Calculated properties

When a Ge-on-As substitution (Ge_As) (site 6 of 6) in triclinic AlBAs2 (No. 1) (substitution level 1/24) is calculated with HSE06, the calculated max. energy gap near EF is 1.082 eV and the calculated gap between the highest occupied and lowest unoccupied levels is 0.000 eV.
When Co substituting for P in Mg2PN3 (Cmc21) (12.5% Co) is calculated with DD-r2SCANH, the calculated max. energy gap near EF is 3.377 eV and the calculated gap between the highest occupied and lowest unoccupied levels is 3.377 eV. Measurements on undoped Mg2PN3 (Cmc21) find a band gap of 5.0 eV (powder, diffuse reflectance).
We ran HSE06 on a vanadium-on-Al substitution (4-fold site) in rhombohedral Al4C3 (substitution level 1/36) and found that its calculated max. energy gap near EF is 1.288 eV, its calculated gap between the highest occupied and lowest unoccupied levels is 1.288 eV, its total spin magnetic moment of the cell is 2 μB and its maximum spin magnetic moment on a single atom is 1.485 μB. In the lab, undoped Al4C3 (R-3m) shows a band gap of 2.0 eV (approximate value).
We ran r²SCAN on a Pt-on-Ga substitution (Pt_Ga) in tetragonal Ga2Se2Te (No. 109) (substitution level 1/16) (remark: doubtful) and found that its calculated max. energy gap near EF is 1.033 eV.
We ran DD-r2SCANH on an As-on-S substitution (As_S) (next to 2 Ac, 3 Na and 1 Y) in monoclinic Na2AcYS4 (No. 10) (substitution level 1/16) (remark: doubtful) and found that its calculated max. energy gap near EF is 1.559 eV.
We ran r2SCAN-L on monoclinic InGa3Al2N6 (No. 3) and found that its calculated max. energy gap near EF is 1.953 eV and its calculated gap between the highest occupied and lowest unoccupied levels is 1.953 eV.
When rhombohedral ScVCr2O6 (No. 146) is calculated with r2SCAN0, the calculated max. energy gap near EF is 4.326 eV, the calculated gap between the highest occupied and lowest unoccupied levels is 4.326 eV and the maximum spin magnetic moment on a single atom is 2.618 μB.
When I substituting for Te in Ga4TeSe3 (P21/m) (1 in 4) is calculated with LDA, the calculated max. energy gap near EF is 0.481 eV and the calculated gap between the highest occupied and lowest unoccupied levels is 0.000 eV.
We ran MS0 on Re substituting for W in WO3 (P4/nmm) (1 in 8) and found that its calculated max. energy gap near EF is 0.622 eV and its calculated gap between the highest occupied and lowest unoccupied levels is 0.000 eV. In the lab, undoped WO3 (P21/c) shows a band gap of 2.8 eV (approximate).
When a Sn-on-Cr substitution (Sn_Cr) in monoclinic Cr2Si2O7 (No. 12) (substitution level 1/6) is calculated with GW (G0W0 from r2SCAN) (remark: not the ground state; doubtful), the calculated max. energy gap near EF is 1.751 eV.
We ran r2SCAN+rVV10 on a Ta-on-Zr substitution (Ta_Zr) (site 4 of 4) in triclinic Sr4Zr4O11 (No. 1) (substitution level 1/8) (remark: doubtful: the moment doesn't fit the electron count, so bands are partly filled on this k-mesh) and found that its calculated max. energy gap near EF is 2.821 eV and its calculated gap between the highest occupied and lowest unoccupied levels is 0.000 eV.
When monoclinic Ga6Al2NP7 (No. 8) is calculated with HSE06, the calculated max. energy gap near EF is 0.527 eV and the calculated gap between the highest occupied and lowest unoccupied levels is 0.527 eV.
We ran HSEsol on a 2D slab of ordered PtS1.5Se0.5 and found that its calculated max. energy gap near EF is 2.374 eV and its calculated gap between the highest occupied and lowest unoccupied levels is 2.374 eV.
We ran PBEsol on monoclinic Ga2AlBAs4 (No. 8) and found that its calculated max. energy gap near EF is 0.484 eV and its calculated gap between the highest occupied and lowest unoccupied levels is 0.484 eV.
When a neutral K-on-Rb antisite in Rb2KNbO4 (I-42m) (40-atom cell) is calculated with optB88-vdW, the calculated max. energy gap near EF is 3.195 eV and the calculated gap between the highest occupied and lowest unoccupied levels is 3.195 eV.
When monoclinic In2GaP3 (No. 4) is calculated with r2SCANh, the calculated max. energy gap near EF is 1.763 eV and the calculated gap between the highest occupied and lowest unoccupied levels is 1.763 eV.